Calculated properties

yttrium lithium fluoride (I4_1/a) | r²SCAN0 | elastic tensor component C33 179 GPa | elastic tensor component C44 43.4 GPa | elastic tensor component C66 25.6 GPa; vs experiment: C33 = 156 GPa (ultrasonic), C44 = 40.6 GPa (ultrasonic), C66 = 17.7 GPa (single crystal)
zinc-blende HgSe (F-43m) | AM05 | elastic tensor component C33 59.3 GPa | elastic tensor component C44 23.7 GPa | elastic tensor component C66 23.7 GPa; vs experiment: C44 = 22 GPa (single crystal, 298 K)
B20 iron monosilicide | AM05 | elastic tensor component C33 436 GPa | elastic tensor component C44 168 GPa | elastic tensor component C66 168 GPa; vs experiment: C44 = 125.2 GPa (single crystal, 300 K)
europium monoxide (Fm-3m) | revPBE+D3 | elastic tensor component C33 217 GPa | elastic tensor component C44 54.5 GPa | elastic tensor component C66 54.5 GPa; vs experiment: C44 = 54.2 GPa (single crystal, 78 K, ultrasonic velocities)
wurtzite CdS (P63mc) | HSE06+D3 | elastic tensor component C33 99.7 GPa | elastic tensor component C44 14.6 GPa | elastic tensor component C66 16.1 GPa; vs experiment: C33 = 91.8 GPa (wurtzite), C44 = 14.7 GPa (hexagonal, single crystal, 293 K, ultrasonic), C66 = 16.3 GPa
η-TiNi3 (P6_3/mmc) | BLYP | elastic tensor component C33 303 GPa | elastic tensor component C44 70.4 GPa | elastic tensor component C66 86.2 GPa
neodymium hexaboride (Pm-3m) | SCAN | elastic tensor component C33 492 GPa | elastic tensor component C44 72.5 GPa | elastic tensor component C66 72.5 GPa; vs experiment: C44 = 59 GPa (single crystal, 200 K, ultrasonic)
crednerite (CuMnO2) | r²SCAN | elastic tensor component C33 398 GPa | elastic tensor component C44 30.0 GPa | elastic tensor component C66 43.9 GPa
hexagonal tantalum diboride | rev-vdW-DF2 | elastic tensor component C33 441 GPa | elastic tensor component C44 212 GPa | elastic tensor component C66 229 GPa
tetragonal thallium indium diselenide (I4/mcm) | r²SCAN+rVV10 | elastic tensor component C33 85.8 GPa | elastic tensor component C44 14.3 GPa | elastic tensor component C66 13.2 GPa; vs experiment: C33 = 83.54 GPa (single crystal, ultrasonic pulse-echo overlap), C44 = 11.88 GPa (single crystal, ultrasonic pulse-echo overlap), C66 = 11.24 GPa (single crystal, ultrasonic pulse-echo overlap)
hemimorphite (Zn4Si2O7(OH)2·H2O) | BLYP | elastic tensor component C33 115 GPa | elastic tensor component C44 18.3 GPa | elastic tensor component C66 24.6 GPa
chalcopyrite CuAlS2 (I-42d) | rVV10 | elastic tensor component C33 112 GPa | elastic tensor component C44 48.2 GPa | elastic tensor component C66 47.8 GPa